{"formula": "monoclinic Tl5ScO4", "sg": "P2_1/m, No. 11", "xc": "r²SCAN+rVV10", "density [g/cm³]": 9.25, "energy above competing phases [meV/atom]": 40, "cohesive energy [eV/atom]": 4.19}
{"formula": "BaFe2Ge2", "sg": "I4/mmm", "xc": "r2SCAN", "volume [Å³ per atom]": 22}
{"formula": "tetragonal SrGe2", "sg": "P4_2/mmc, No. 131", "xc": "r2SCAN", "volume [Å³ per atom]": 26, "observed": "SrGe2 (P-3m1): volume = 25.11 Å³/atom (diffraction)"}
{"formula": "tetragonal FeVCl2F4", "sg": "P4_2nm, No. 102", "xc": "r²SCAN+U", "energy of formation [eV per atom]": -2.3}
{"formula": "TcMnGa2", "sg": "Fm-3m", "xc": "PBE", "energy of formation [eV per atom]": -0.1}
{"formula": "monoclinic LiW2BO8", "sg": "Pc, No. 7", "xc": "r2SCAN", "energy above competing phases [meV/atom]": 31}
{"formula": "orthorhombic Ti2VSb", "sg": "Ama2, No. 40", "xc": "r2SCAN", "calculated band gap [eV]": 0.0}
{"formula": "ThCr2Si2-type LaNi2As2", "xc": "r2SCAN", "calculated band gap [eV]": 0.0}
{"formula": "Hf2IrGe", "sg": "Cmc21", "xc": "PBE", "net moment [μB per atom]": 0.0}
{"formula": "hexagonal ScV2Mn6Ge4", "sg": "P6/mmm, No. 191", "xc": "r2SCAN", "largest atomic moment [μB]": 2.57, "magnetisation [T]": 0.00, "size of the spin polarisation at Fermi level [%]": 0.0}
{"formula": "Rb2CdSiTe4", "sg": "I-42m", "xc": "r²SCAN+rVV10", "net moment [μB per atom]": 0.0}
{"formula": "cubic Na6O(SO4)2", "sg": "Fm-3m, No. 225", "xc": "HSE06", "calculated least direct gap [eV]": 4.72}